Simulation summary

K2Ti2O5 in C2/m, (010) surface plane, t_film = 3.8 Å by r2SCAN+D3(BJ)-ATM → computed energy band gap 4.06 eV
SrPdP in P-6m2, (11-20) surface, 6.1 Å film by DFT-HSE06 (remark: doubtful: it includes the strain energy of another functional's geometry) → surface formation energy 1.07 J m⁻²
Ta2WMo in P4/mmm, (110) surface plane, t_film = 9.1 Å by BEEF-vdW → near-Fermi-level density of states (DOS, window half-width ≈ 0.2 eV) 0.869 states/eV per atom
K3Au3As2 in R-3m by DFT-HSE06 → computed energy band gap 1.71 eV
Sc4RhInGa2 in R-3m, (10-10) surface plane, t_film = 4.1 Å by DFT-HSE06 → near-Fermi-level density of states (DOS, window half-width ≈ 0.2 eV) 0.705 states/eV per atom
YZrAs in I4/mmm by MGGAC → near-Fermi-level density of states (DOS, window half-width ≈ 0.2 eV) 0.852 states/eV per atom
PbN3Br in Pnma, (010) surface plane, t_film = 8.4 Å by DFT-PBEsol → CBM depth below vacuum 3.32 eV
BaSn2O3 in Imma, (001) surface plane, t_film = 15.4 Å by LAK → valence band maximum below the vacuum level 4.40 eV
Pd5Ni in P4/mmm, (101) surface, 10.6 Å film by DFT-r2SCAN → magnetization M 0.48 μB per atom
YSc3Al3N7 in Cm by DFT-PBEsol → computed largest Eg near the Fermi energy 0.535 eV, computed energy gap between occupied and unoccupied states 0.535 eV
W2MoGe3Si3 in Fmm2, Al substituting for Si (next to 1 Ge, 4 Mo, 4 Si and 1 W), 1 in 12 by DFT-r2SCAN → unit-cell parameter a 4.618 angstrom, unit-cell parameter b 4.617 angstrom, c 24.11 angstrom, ⟨dNN⟩ (dopant site, 10-fold coordination) 2.654 angstrom, ΔV/V (per-atom volumes) 0.394 %
CaMgCo3O8 in Cm by DFT-r2SCAN → magnetization M 0.23 μB per atom
Cs2SnBr2Cl2I2 in Fmmm by WC (remark: doubtful: it includes the strain energy of another functional's geometry) → alloy formation enthalpy from the I4/mmm parent compounds Cs2SnBr4I2 and Cs2SnCl4I2 1.831 meV atom⁻¹
YZrCo2 in P4/mmm by HSE12s → magnetization M 0.42 μB per atom
Au3Cu7 in C2/m by DFT-PBEsol → θD from elastic constants 276.6 K
Ag in Fm-3m, Nb substituting for Ag, 1 in 27 by BLYP (remark: doubtful) → near-Fermi-level density of states (DOS, window half-width ≈ 0.4 eV) 0.467 states/eV per atom
LiBa2AgP2 in P-6m2, (11-20) surface plane, t_film = 11.1 Å by DFT-r2SCAN → valence band maximum below the vacuum level 3.28 eV
Ir3CoSi2 in Pmc21, (110) surface, 10.4 Å film by DFT-r2SCAN (remark: doubtful) → WF 4.98 eV
Mg3Pt2PdGa3 in P-62m by DFT-PBEsol (remark: without LO-TO splitting) → highest Γ-point phonon frequency 251 cm^-1
Sc3Rh7P4 in C2/m, neutral rhodium vacancy (site 2 of 4), 28-atom supercell by DFT-PBEsol (remark: doubtful: the average over energy may be far from the value at the Fermi level itself, and can even change the other way) → near-Fermi-level density of states (DOS, window half-width ≈ 0.4 eV) 0.545 states/eV per atom
NaO in Immm, (010) surface plane, t_film = 12.1 Å by vdW-DF-C09 → computed min. direct gap 1.281 eV
Ba2PdCuN in P4/mmm, C substituting for N, 1 in 6 by DFT-PBEsol → near-Fermi-level density of states (DOS, window half-width ≈ 0.4 eV) 0.320 states/eV per atom
NbCrN in P4/nmm, (110) surface, 8.5 Å film by DFT-PBEsol → near-Fermi-level density of states (DOS, window half-width ≈ 0.2 eV) 0.462 states/eV per atom
sillimanite (Al2SiO5), lithium at the aluminum position (4-fold site), 1-in-8 replacement by DD-r2SCANH (remark: doubtful) → computed largest Eg near the Fermi energy 4.806 eV; vs expt.: undoped Al2SiO5 (Pnma): band gap = 9.1 eV (single crystal, XPS valence edge plus core-level electron energy loss onset)